Experimentally, Zn2TiO4 (spinel, Fd-3m) has a density of 5.12 g/cm³. r2SCAN meta-GGA gives zinc orthotitanate [Imma] a density ρ of 5.337 g/cm^3, a mean distance to the closest neighbouring atom of 1.974 Å, a unit cell dimension a of 5.882 Å, a lattice constant b of 5.960 Å, a c of 8.615 Å and a mean distance d_avg of the 6 nearest atoms from the Ti site of 1.976 Å.
DFT (PBEsol) predicts that InAlS2 [Ima2] has a bulk elastic modulus of 35 GPa.
HSE06+D3(BJ) predicts that AlSiS [R-3m] (-0.75% (0001) biaxial strain) has a calculated bandgap energy of 1.4 eV.
r2SCAN meta-GGA gives Ta2Mn3Be [R-3m] a ΔEf of -0.1 eV per atom.
HSE06 hybrid DFT gives L10 VPt (-2% (001) biaxial strain) (remark: without LO-TO splitting) a maximum zone-center phonon frequency (no LO-TO splitting) of 244 1/cm.
DFT (PBEsol) gives BaAu [R-3m] (at the lattice parameters of BaIr) (remark: without LO-TO splitting) a maximum zone-center phonon frequency (no LO-TO splitting) of 144 1/cm.
DFT (PBEsol) predicts that Be2HgSSe2 [Cmc21] (remark: without LO-TO splitting) has a maximum zone-center phonon frequency (no LO-TO splitting) of 541 1/cm.
DFT (PBEsol) predicts that Y3In2Ag [P-3m1] has a density ρ of 6.715 g/cm^3, a mean distance to the closest neighbouring atom of 3.141 Å, a unit cell dimension a of 5.195 Å, a c of 6.393 Å, a mean Ag–neighbor distance (8 nearest neighbors) of 3.179 Å and a mean In–neighbor distance (8 nearest neighbors) of 3.190 Å.
r2SCAN meta-GGA predicts that Sr3HfTi2Pt6 [Cmmm] has a volume per atom of 20 Å^3/atom.
r2SCAN meta-GGA gives ordered Ba0.25Ca0.75Se [P4/mmm] (at 8 gigapascals) a volume per atom of 26 Å^3/atom.
BEEF-vdW gives Ca2SrSn2O7 [I4/mmm] a ΔEf of -2.4 eV per atom.
HSE06 hybrid DFT gives ordered Hg0.75Zn0.25Te [Amm2] a calculated bandgap energy of 0.4 eV.
In experiments on unstrained Mg3N2 (cubic, Ia-3), the density is 2.71 g/cm³ (298 K). HSE06 hybrid DFT predicts that magnesium nitride [P63/mmc] (-0.75% (0001) biaxial strain) has a unit cell dimension a of 3.428 Å, a c of 12.11 Å, a density ρ of 2.721 g/cm^3, a mean distance to the closest neighbouring atom of 2.058 Å, a minimum first-shell distance around N of 1.979 Å and a distance from nitrogen to the furthest atom in its first coordination sphere of 2.201 Å.
r2SCAN meta-GGA predicts that Ti4Ni3PtGe4 [P-43m] has a speed of sound (longitudinal, polycrystalline) of 5.985 km s⁻¹, a transverse sound velocity vt of the polycrystalline aggregate of 3.325 km s⁻¹ and an elastic Debye temperature θD of 441.9 K.
When HfSiO4 (I41/amd) is measured, the highest zone-centre phonon is 1018 cm⁻¹ (Raman spectroscopy). DFT (PBEsol) predicts that scheelite-type HfSiO4 [I41/a] (remark: without LO-TO splitting) has a maximum zone-center phonon frequency (no LO-TO splitting) of 886 1/cm.
HSE06 hybrid DFT predicts that Li5CuO4 [C2/m] (-0.5% (100) biaxial strain) has a distance from oxygen to the furthest atom in its first coordination sphere of 1.965 Å and a relative change in the (100) interplanar spacing of 0.377 %.
DFT (PBEsol) predicts that β-gallium(III) nitride (-2.4% (001) biaxial strain) has a total energy per atom referenced to zero strain of 11.29 meV/atom and an average in-plane stress (σxx + σyy)/2 (tensile > 0) of -6.734 GPa.
DFT (PBEsol) predicts that Yb2BiTe [R-3m] has a density ρ of 9.414 g/cm^3 and a mean distance to the closest neighbouring atom of 3.106 Å.
r²SCAN+SOC predicts that Ge5SSe3Te [R3m] (remark: doubtful: it includes the strain energy of another functional's geometry) has a ΔEf of -0.1 eV per atom.
r²SCAN+SOC gives Rh2CuGa [Fm-3m] a volume per atom of 13 Å^3/atom.
DFT (PBEsol) gives ordered TiGe0.25Si1.75 [P4mm] a volume per atom of 14 Å^3/atom.
BEEF-vdW gives CdGe2As2 [R-3m] a density of states within about 0.2 eV of the Fermi energy of 0.308 states/eV per atom.
PET-MAD-S 1.6 (machine-learned potential) gives Cs5AgBr4 [I4/mmm] (remark: without LO-TO splitting) a maximum zone-center phonon frequency (no LO-TO splitting) of 90 1/cm.
r2SCAN meta-GGA gives SrLaSi4 [I-4m2] a ΔEf of -0.6 eV per atom.
HSE12s predicts that Co2CuAl3 [Cmmm] has a calculated bandgap energy of 0.0 eV.
WC gives CsGeO6I [P312] (remark: doubtful) a hole effective mass (harmonic mean over directions) of 5.491 m_0.
PET-OMAD-S (machine-learned potential) predicts that SrPtZn [P-6m2] has a Hill shear modulus of 22.99 GPa, a polycrystalline Young's modulus (Hill) of 61.72 GPa, an elastic constant C11 of 126.8 GPa, an elastic constant C12 of 85.22 GPa, an elastic constant C13 of 39.88 GPa and an elastic constant C33 of 65.60 GPa.
r2SCAN meta-GGA gives NbW2MoB4 [Amm2] a density of states within about 0.2 eV of the Fermi energy of 0.342 states/eV per atom.
When CdSe (P63mc) is measured, the volume is 28.05 Å³/atom (diffraction). PET-OMat-S (machine-learned potential) gives cadmium selenide [Fm-3m] a volume per atom of 24 Å^3/atom.
HSE06 hybrid DFT gives Ta2Mo [P4/mmm] a volume per atom of 17 Å^3/atom.
r2SCAN meta-GGA gives TaZnAl [P4/nmm] (at the lattice parameters of TaAuAl) a mean distance to the closest neighbouring atom of 2.786 Å and a mean distance d_avg of the 10 nearest atoms from the Zn site of 2.835 Å.
BEEF-vdW gives ZrTi2Te6 [P-31m] a density of states within about 0.2 eV of the Fermi energy of 0.488 states/eV per atom.